DFT-HSE06 gives Ag<sub>2</sub>ZnSnS<sub>4</sub> (I-42m) an electron Fermi-surface complexity factor calculated with the HSE06 hybrid functional of 0.9, a HSE06 electron effective mass along the lightest direction of 0.18 mₑ, an effective mass m* of electrons along the axis of largest mass from the HSE06 hybrid functional of 0.23 mₑ, a smallest HSE06 direct gap between the first and second conduction bands near the band edge of 2.07 eV, an assured electron Fermi-surface complexity factor N<sub>v</sub>*K* at the HSE06 level of 0.9 and an assured electron density-of-states effective mass (HSE06) of 0.19 mₑ.

Meep, on r2SCAN+rVV10 predicts that CdGa<sub>2</sub>GeSb<sub>4</sub> (I-4) has a polarization extinction ratio (PER) of the wire grid at 365 nm of 48.8 dB and a pass-axis transmittance of the wire grid at 365 nm of 60 %.

DFT-r2SCAN gives LiLaSn3Te5 (R3m) a shear modulus of elasticity of 15 GPa and a tensile modulus of 38 GPa.

DFT-r2SCAN gives PdSn<sub>4</sub> (Ccce) a B<sub>0</sub> of 65 GPa. Experiment gives PdSn4 (Ccce) a bulk modulus of 89 GPa (powder).